First-principles data

HSE06 predicts that tetragonal Mg2AgGaS4 (100) (space group I-42m, tetragonal) (film thickness 14.2 Å) has an electron affinity χ of 4.47 eV.

r2SCAN predicts that tetragonal CaNb2Ru3 (space group P4/mmm, tetragonal) has a calculated bandgap energy of 0.00 eV.

r2SCAN gives Nb2O5 (space group C2/m) (remark: doubtful: a label or description may not fit the structure that was computed) a CBM effective mass of 0.76 m0. Measurements on Nb2O5 (α) find an electron mass of 4 m_e (oxygen-deficient, n-type, Seebeck effect).

PET-OMat-S (machine-learned potential) predicts that tetragonal Pd2CuIn (100) (space group I4/mmm, tetragonal) (film thickness 4.1 Å) has a γ_surf of 1.23 J/m2.

PET-OMAD-S (machine-learned potential) gives trigonal CaScPt2Ga2 (space group P-3m1, trigonal) a mean atomic volume of 18.9 Å³/atom.

r2SCAN+rVV10 predicts that neutral antisite indium on the copper sublattice (In_Cu) in tetragonal CuInSiSe4 (space group I-4, tetragonal) (35-site supercell) has a calculated largest energy gap near the Fermi level of 0.855 eV and a calculated E_gap (HOMO-LUMO) of 0.795 eV.

SCAN+rVV10 predicts that trigonal SrZnO2 (space group P3121, trigonal) has a calculated largest energy gap near the Fermi level of 2.629 eV and a calculated E_gap (HOMO-LUMO) of 2.629 eV. In experiments on SrZnO2 (Pnma), the band gap is 3.95 eV (nanostructure, optical absorption edge).

HSEsol+SOC predicts that marcasite-type RuN2 (100) (film thickness 4.1 Å) (remark: doubtful: it includes the strain energy of another functional's geometry) has a γ_surf of 3.00 J/m2.

r2SCAN gives arsenic substituting for selenium (As_Se) (site 3 of 4) in orthorhombic TiMo3Se8 (space group Pmm2, orthorhombic) (1 in every 16 substituted) a near-Fermi-level density of states (DOS, window half-width ≈ 0.4 eV) of 0.467 states/eV per atom.

PBEsol predicts that a (0001) film of Y3Co2 (about 12 Å thick, with La for the outermost Y) has a near-Fermi-level density of states (DOS, window half-width ≈ 0.2 eV) of 0.588 states/eV per atom.

r2SCAN+SOC gives the (001) surface of ZrAuAl2 (space group Cmcm) (13.4 Å film) a calculated bandgap energy of 0.00 eV.

r2SCAN predicts that tetragonal BeAg2SiTe4 (space group I-4, tetragonal) has a mean atomic volume of 28.1 Å³/atom.

HSE06 gives the (110) surface of V2Sn (space group I4/mmm) (11.4 Å film) a near-Fermi-level density of states (DOS, window half-width ≈ 0.2 eV) of 0.532 states/eV per atom.

r2SCAN predicts that copper substituting for cadmium (Cu_Cd) (site 2 of 2) in monoclinic CdZnO2 (space group Cm, monoclinic) (Cu doping level: 12.5%) has a net spin magnetic moment per cell of 1.001 Bohr magnetons and a maximum local spin moment of 0.649 Bohr magnetons.

LDA predicts that lead substituting for gallium (Pb_Ga) (site 1 of 2) in monoclinic In3GaAs4 (space group Cm, monoclinic) (1 in every 6 substituted) (remark: doubtful: it includes the strain energy of another functional's geometry) has a ΔE_sub of 0.99 eV.

AM05 gives the (100) surface of RuCo2Ni2 (space group C2/m) (7.2 Å film) (remark: doubtful: it includes the strain energy of another functional's geometry) a γ_surf of 2.95 J/m2.

r2SCAN0 gives indium substituting for titanium (In_Ti) (site 2 of 3) in monoclinic Li2Ti6O13 (space group C2/m, monoclinic) (1 in every 12 substituted) a calculated E_gap (HOMO-LUMO) of 3.295 eV, a net spin magnetic moment per cell of 1 Bohr magnetons and a maximum local spin moment of 0.774 Bohr magnetons.

MS1 gives orthorhombic NbPtAu (001) (space group Cmcm, orthorhombic) (film thickness 6.9 Å) a near-Fermi-level density of states (DOS, window half-width ≈ 0.2 eV) of 1.189 states/eV per atom.

HISS gives the (110) surface of ZnCN2 (space group I-42d) (12.4 Å film) a calculated bandgap energy of 5.15 eV. When bulk ZnCN2 (I-42d) is measured, the band gap is 4.32 eV (indirect gap).

HSE06 gives a neutral strontium vacancy (V_Sr) in hexagonal SrNi3Si2 (space group P63/mmc, hexagonal) (36-atom supercell, elemental reference states) (remark: doubtful: it includes the strain energy of another functional's geometry) a defect formation enthalpy ΔHf of 3.13 eV.

PET-OMat-S (machine-learned potential) gives Zr2Nb2BiSb (space group Cmcm) a ΔHf of -0.34 eV per atom.

SevenNet-0 (machine-learned potential) gives neutral antisite hafnium on the copper sublattice (Hf_Cu) in tetragonal Hf4CuZn3 (space group P4/mmm, tetragonal) (32-atom supercell, elemental reference states) a defect formation enthalpy ΔHf of 0.73 eV.

vdW-DF3-opt1 gives rhombohedral Ba2IrNiZn6 (11-20) (space group R-3m, rhombohedral) (film thickness 13.2 Å) a near-Fermi-level density of states (DOS, window half-width ≈ 0.2 eV) of 0.431 states/eV per atom.

LDA gives CdZnS2 (space group Pmm2) a calculated largest energy gap near the Fermi level of 1.329 eV and a calculated E_gap (HOMO-LUMO) of 1.329 eV.